Simulation summary

Formula, Space group, Case, Functional, Remark, Result, experimental value
rock-salt barium monosulfide, -, +2% uniaxial strain parallel to [001], PET-MAD-S 1.6 (machine-learned potential), -, "energy relative to the unstrained cell 3.539 meV/atom; uniaxial stress, positive in tension 1.642 GPa", -
Cu5S3Se2, R3m, -, PET-OMat-S (machine-learned potential), -, shear modulus (Hill average) 12.43 GPa; Young's modulus (Hill average) 35.43 GPa; elastic constant C11 92.37 GPa; elastic constant C12 73.02 GPa; elastic constant C13 65.79 GPa; elastic constant C33 118.4 GPa, -
ZrV4N5, R-3m, -, MACE-MPA-0 (machine-learned potential), -, shear modulus (Hill average) 93.98 GPa; Young's modulus (Hill average) 249.8 GPa; elastic constant C11 332.4 GPa; elastic constant C12 169.8 GPa; elastic constant C13 199.0 GPa; elastic constant C33 414.9 GPa, -
ordered Ga0.75Al0.25N, No. 156, +1% uniaxial strain parallel to [0001], PBE, -, lattice constant a 3.190 Å; lattice constant c 10.49 Å; density 5.248 g/cm³; mean distance to the nearest neighbour 1.946 Å; shortest distance from N to its first shell of neighbours 1.916 Å; longest distance from N to its first shell of neighbours 1.995 Å, -
TiTaC2, No. 59, "uniaxially strained by +2.4% along [100], zero transverse strain", PBEsol, without LO-TO splitting, top optical phonon 647 cm⁻¹, -
Zr5CoSb9, P4/n, -, PBE, -, energy of formation -0.53 eV per atom, -
ordered Ga0.25Al0.75As0.75Sb0.25, No. 8, +4.5% shear deformation between [001] and [010], HSE06@PBE, -, calculated band gap 1.34 eV, -
nickel disilicide (NiSi2), No. 164, -, PBEsol, -, energy of formation -0.22 eV per atom, NiSi2 (Fm-3m): formation enthalpy -94.2 kJ/mol (298 K)
La2PbSnO6, No. 148, -, HSE06, -, calculated band gap 3.61 eV, -
Cs3Ca2Cl7, I4/mmm, -, mBJ, -, calculated band gap 6.66 eV, -
β-diantimony tritelluride, -, -, PBE+D2, -, calculated band gap 0.00 eV, "Sb2Te3 (tetradymite, R-3m): band gap 0.3 eV (298 K)"
ZnTe, F-43m, -, PBE, -, volume 29.9 Å³ per atom, volume 28.22 Å³/atom (diffraction)
EuCo2Al9, No. 191, pressure: 15 GPa, SCAN, doubtful, density of states within about 0.4 eV of the Fermi level 0.431 states/eV per atom; spin polarisation near the Fermi level 62.92 %, -
SnSSe, No. 186, -, PBE+D3(BJ), -, volume 24.2 Å³ per atom, -
Lu4TiO4Se4, No. 12, -, MACE-MPA-0 (machine-learned potential), -, volume 18.3 Å³ per atom, -
zinc-blende indium monophosphide, No. 216, +0.75% uniaxial strain parallel to [110], GLLB-SC, -, mean electron mass 0.08 electron masses, unstrained InP (F-43m): electron mass 0.077 m_e (at Γ)